| Compound | Space group | System | measured | Theory | Remark | Result |
|---|---|---|---|---|---|---|
| ZrO2 | P42/nmc | at 2.5 GPa | - | DFT-PBE | - | lowest zone-center optical phonon frequency (negative if imaginary) 112.7 1/cm |
| tetragonal GaIn₃P₄ | P4̄m2, #115 | +0.8% biaxial strain in the (001) plane | - | GFN1-xTB (tight binding) | - | E(ε) − E(0) 0.825 meV atom⁻¹; mean in-plane stress (negative in compression) 0.650 GPa |
| rhombohedral Sn₄GeSeTe₄ | R3m, #160 | - | - | DFT-HSE06 | - | theoretical lowest direct bandgap 0.671 eV |
| orthorhombic VRuO₄ | Cmmm, #65 | at 5 GPa | - | PET-OMat-S (machine-learned potential) | doubtful: it relaxed to a cell whose proportions differ from the given one's by over 8% | V/N 10 Å^3/atom |
| rhombohedral AgNi | R3̄m, #166 | - | - | MACE-MPA-0 (machine-learned potential) | - | V/N 15 Å^3/atom |
| monoclinic Nb₄Ta₂C₃ | C2/m, #12 | C2/m order with 50% unlike pairs | - | DFT-r2SCAN | - | lattice parameter along the a axis 11.31 Å; lattice constant b 3.127 Å; c lattice constant 7.348 Å; crystal density 10.13 g/cc; nearest-neighbor distance averaged over all atoms 2.192 Å; conventional-cell β 103.9 degrees |
| cubic sodium bromide | Fm3̄m, #225 | on the lattice of AgBr | - | DFT-PBEsol | - | directionally averaged hole effective mass (harmonic mean) 0.832 m₀ |
| monoclinic Hg₃K₂Ge₂Te₈ | C2, #5 | - | - | PBE+D3(BJ) | doubtful: the gap is so narrow that the bands may be inverted | conduction-band effective mass 0.52 m₀ |
| WFeBa₂O₆ double perovskite | Fm3̄m, #225 | - | WFeBa2O6 (I4/m): ordered moment = 3.49 μB (for Fe, 10 K, neutron powder diffraction) | DFT (LDA) | - | N(E) within ~0.2 eV of EF 0.220 states/eV per atom; spin polarisation near the Fermi level -100 %; largest local magnetic moment (spin contribution) 3.579 Bohr magnetons |
| rhombohedral FeNi | R3̄m, #166 | - | Fe0.5Ni0.5 (alloy, Fm-3m): ordered moment = 2.54 μB (single crystal, for Fe, 300 K, disordered, neutron scattering) | DFT-PBEsol | - | N(E) within ~0.2 eV of EF 0.894 states/eV per atom; ⟨vF⟩ 3.536 10⁵ m/s; spin polarisation near the Fermi level -48.29 %; largest local magnetic moment (spin contribution) 2.433 Bohr magnetons |
| trigonal Zn₅CdS₅Se | P3m1, #156 | -0.8% biaxial strain in the (10-10) plane | - | DFT-PBE | - | V/N 21 Å^3/atom |
| trigonal yttrium orthoaluminate | P3m1, #156 | - | - | DFT (LDA) | - | theoretical bandgap 2.8 eV |
| tetragonal GeSi₃ | P4̄m2, #115 | -4.5% biaxial strain in the (001) plane, other dimensions held | - | Tersoff (force field) | - | E(ε) − E(0) 60.25 meV atom⁻¹; mean in-plane stress (negative in compression) -11.41 GPa |
| LiBaGaF6 | P-31c | - | - | PBE+D3 | doubtful: it includes the strain energy of another functional's geometry | E_form -3.2 eV per atom |
| trigonal Ga₂TeSe | P3̄m1, #164 | P-3m1 order with 15% unlike pairs | - | PBE+D3(BJ) | - | E_form -0.4 eV per atom |
| monoclinic Sn₂GeSiO₈ | P2/m, #10 | +2.25% biaxial strain in the (001) plane | - | DFT-PBE | - | V/N 11 Å^3/atom |
| rock-salt lead(II) sulfide | - | - | bulk modulus = 62 GPa (298 K, adiabatic) | MS2 | - | bulk modulus B0 59 GPa |
| antifluorite Na2S | Fm-3m | -0.8% biaxial strain in the (001) plane | - | DFT-r2SCAN | - | theoretical lowest direct bandgap 3.187 eV |
| tetragonal SrAsNO₂ | I4/mcm, #140 | on the lattice of SrSbNO2 | - | DFT-PBEsol | - | nearest-neighbor distance averaged over all atoms 2.165 Å; average of the 6 shortest interatomic distances from the As site 2.014 Å |
| monoclinic CoPt₃Si₄ | Pm, #6 | - | - | DFT-PBEsol | - | E_form -0.7 eV per atom |
| hexagonal tungsten disulphide | P6₃/mmc, #194 | +2.4% biaxial strain in the (0001) plane, other dimensions held | - | MACE-MPA-0+D3(BJ) (machine-learned potential) | - | E(ε) − E(0) 19.39 meV atom⁻¹; mean in-plane stress (negative in compression) 6.751 GPa |
| monoclinic ZnHgCdTe₃ | Cm, #8 | - | - | HSE06@PBE | - | theoretical lowest direct bandgap 0.997 eV |
| triclinic InAlGaP₃ | P1, #1 | - | - | GFN1-xTB (tight binding) | - | V/N 23 Å^3/atom |
| bismuth(III) telluride | - | nanosheet | - | DFT-PBEsol | - | electron affinity χ 4.5 eV |